## ordered In0.25Ga0.375Al0.375N (R3m), C_N center (site 1 of 8), 12.5% C
TPSS results
calculated energy of the lowest unoccupied state relative to the highest occupied state: 0.000 eV

## TlHBr2 (I4/mcm), (100) surface plane, 11.0 Å film
HISS results
remark: doubtful: it includes the strain energy of another functional's geometry
surface energy per unit area: 0.04 J m⁻²

## ScNiGe (Pnma)
DFT-PBEsol results
atomic volume: 15.1 Å³/atom

## ordered Cd0.2Hg0.4Zn0.4Te (C2), (100) surface plane, 10.0 Å film
AM05 results
remark: doubtful: it includes the strain energy of another functional's geometry
surface energy per unit area: 0.46 J m⁻²

## HfAg3S4 (P-43m), Sc_Hf center, 1 in 4
DFT-r2SCAN results
substitutional energy: 1.16 eV

## NaCl-type InSe, (001) surface plane, 14.5 Å film
HSE12s results
vacuum work function: 4.25 eV
measured: InSe (R3m): work function 4.5 eV ((001) face, XPS secondary-electron cutoff)

## W5As4, (110)-cut slab, about 14 Å thick
rVV10 results
DOS near EF (about ±0.2 eV): 0.575 states/eV per atom

## VSnSe4 (P-1)
r2SCAN+D3(BJ) results
atomic volume: 23.2 Å³/atom

## SrRh2 (P63/mmc), (10-10) surface plane, 14.0 Å film
DFT (LDA) results
vacuum work function: 1.97 eV

## CdZn4SeTe4 (Imm2)
r2SCAN+D3(BJ) results
hole effective mass (harmonic mean over directions): 0.258 m₀

## Rb2PdBr4Cl2 (I4/mmm)
DFT-PBEsol results
remark: without LO-TO splitting
maximum zone-center phonon frequency (no LO-TO splitting): 335 cm⁻¹

## BaCo2Si2, (101)-cut slab, about 11 Å thick (on the ordered crystal's own axes)
BEEF-vdW results
DOS near EF (about ±0.2 eV): 0.504 states/eV per atom